Computed values

At the revPBE level, rock-salt LiBr [Fm-3m] shows a modulus of elasticity in shear (isotropic) of 13.4 GPa, an isotropic Young's modulus of 33.5 GPa, a ν_iso of 0.248, an elastic constant C11 of 33.8 GPa, an elastic constant C12 of 16.3 GPa and an elastic constant C13 of 16.3 GPa. When it is measured, the shear modulus is 14.7 GPa (rock salt, 300 K, Hill average of single-crystal elastic constants, ultrasonic pulse), the Young's modulus is 37.67 GPa (NaCl structure, polycrystal, 298 K, Voigt-Reuss-Hill average of single-crystal constants, from single-crystal elastic constants), the Poisson's ratio is 0.256 (298 K, isotropic value quoted from compiled elastic data), the C11 is 39.4 GPa (single crystal, 298 K) and the C12 is 18.7 GPa (300 K).
At the r²SCANh level, lime (CaO) shows a calculated Eg (direct) of 5.48 eV. Experimentally, it has a smallest direct gap of 7.08 eV (assigned to Γ though others put the least direct gap at X, at an unstated temperature).
At the r²SCANh level, β-K2SO4 (remark: the highest of several in any direction) shows a long-wavelength LO phonon frequency ωLO of 1212 cm^-1.
According to HSE06+D3, beta-Mg2Si has an elastic constant C33 of 137 GPa, an elastic constant C44 of 55.3 GPa and an elastic constant C66 of 55.3 GPa. Experimentally, it has a C44 of 46.4 GPa.
According to HSE, beta-GaLiO2 has a calculated Eg (direct) of 5.09 eV. In experiments on it, the band gap is 5.6 eV (powder, optical band gap).
According to PBE0, NaSmP2S6 [P21/c] has a lattice parameter a of 11.901 Å, a b lattice parameter of 7.373 Å, a lattice parameter c of 11.131 Å and an angle between the a and c axes of 112.54 degrees.
At the r²SCANh level, Th2S3 [Pnma, No. 62] shows a calculated energy band gap of 0.00 eV.
According to BLYP, full-Heusler SnVFe2 has a formation energy from the elements of 0.11 eV/atom.
At the B3LYP level, stannite ZnCu2GeSe4 [I-42m, No. 121] shows a calculated Eg (direct) of 0.91 eV. When ZnCu2GeSe4 (I-4) is measured, the band gap is 1.38 eV (powder, diffuse reflectance).
According to RPBE, monoclinic Cu2GeS3 has an elastic constant C33 of 114 GPa, an elastic constant C44 of 26.3 GPa and an elastic constant C66 of 36.3 GPa.
According to DD-r²SCANH with spin-orbit coupling, KAsSe2 [Cc] (on the r2SCAN+rVV10 structure) has a calculated energy band gap of 2.74 eV.
According to vdW-DF-cx, HgCl [I4/mmm, No. 139] (remark: without LO-TO splitting) has a maximum zone-center phonon frequency (no LO-TO splitting) of 262 cm^-1. In experiments on it, the highest zone-centre phonon is 275 cm⁻¹ (Raman scattering).
At the vdW-DF3-opt2 level, BeLi2F4 [R-3, No. 148] shows a formation energy from the elements of -3.25 eV/atom. When it is measured, the formation enthalpy is -2274 kJ/mol, or -3.367 eV/atom (298 K).
According to HSE06+D3, zinc-blende BP [F-43m] has a formation energy from the elements of -0.54 eV/atom. Experimentally, BP (F-43m) has a formation enthalpy of -27.6 kcal/mol (cubic, 298 K).
According to r²SCAN, zinc-blende ZnS [F-43m] (remark: of the electrons alone, at long wavelengths) has an index of refraction (n) of 2.33 and a Δn of 0.000. As measured, it has a refractive index of 2.36 (cubic, polycrystal, at 600 nm, CVD, hot isostatically pressed, multispectral grade). As measured, ZnS (wurtzite, P63mc) has a size of the birefringence of 0.004 (single crystal, at 1400 nm).
According to r²SCAN+D3, Bi2Cs3I6Cl3 [P-3m1, No. 164] has a volume per atom of 42.2 Å3/atom.
At the BEEF-vdW level, Tl6SI4 [P4/mnc, No. 128] shows a volume per atom of 43.9 Å3/atom. In experiments on it, the volume is 36.69 Å³/atom (293 K, diffraction).
At the optB88-vdW level, C14 Laves phase Fe2Ta shows a lattice parameter a of 4.744 Å and a lattice parameter c of 7.833 Å. As measured, it has a = 4.81, c = 7.85 Å (hexagonal).
According to DFT-LDA, EuLiPSe4 [Ama2, No. 40] has a Eu spin magnetic moment ms of 6.70 μB.
At the BLYP level, perovskite CoHoO3 shows a formation energy from the elements of -2.42 eV/atom.
According to B3LYP, WNiO4 [P2/c, No. 13] has a highest Γ-point phonon frequency including LO-TO splitting of 895 cm^-1.
At the revPBE+D3 level, γ-CuBr [F-43m] shows an elastic constant C33 of 57.7 GPa, an elastic constant C44 of 13.4 GPa and an elastic constant C66 of 13.4 GPa. When it is measured, the C44 is 14.7 GPa.
According to HSE, AlB2-type ScB2 [P6/mmm, No. 191] has an elastic constant C33 of 410 GPa, an elastic constant C44 of 196 GPa and an elastic constant C66 of 243 GPa.
At the BEEF-vdW level, 1T-TiTe2 shows a formation energy from the elements of -0.67 eV/atom. When it is measured, the formation enthalpy is -50.9 kcal/mol.
According to r²SCAN, Ta2K3AsSe11 [Cc, No. 9] has a volume per atom of 28.9 Å3/atom. Measurements on it find a volume of 27.78 Å³/atom (diffraction).
At the optB88-vdW level, fcc Cu shows a bulk modulus B of 140 GPa. Experimentally, it has a bulk modulus of 137 GPa (300 K).
According to r²SCANh, rutile-type FeF2 has a calculated Eg (direct) of 3.06 eV.
At the RPBE level, Nb2MnO6 [Pbcn, No. 60] shows a lattice parameter a of 14.612 Å, a b lattice parameter of 5.926 Å and a lattice parameter c of 5.136 Å. When Nb2MnO6 (Pbcn) is measured, a = 14.424, b = 5.761, c = 5.084 Å (diffraction, on the paper's own axes).
At the AM05 level, orthorhombic SnCaO3 shows a calculated energy band gap of 2.61 eV. In experiments on it, the band gap is 4.6 eV (powder, diffuse reflectance).
At the revPBE level, TiCl4 [P21/c, No. 14] (remark: it relaxed far from the starting structure) shows a formation energy from the elements of -1.65 eV/atom.
According to BEEF-vdW, calcite-type FeBO3 (remark: without LO-TO splitting) has a maximum zone-center phonon frequency (no LO-TO splitting) of 1141 cm^-1.
According to r²SCAN0, AlVTe2O8 [P21/c] has a volume per atom of 13.0 Å3/atom. When it is measured, the volume is 13.05 Å³/atom (298 K, diffraction).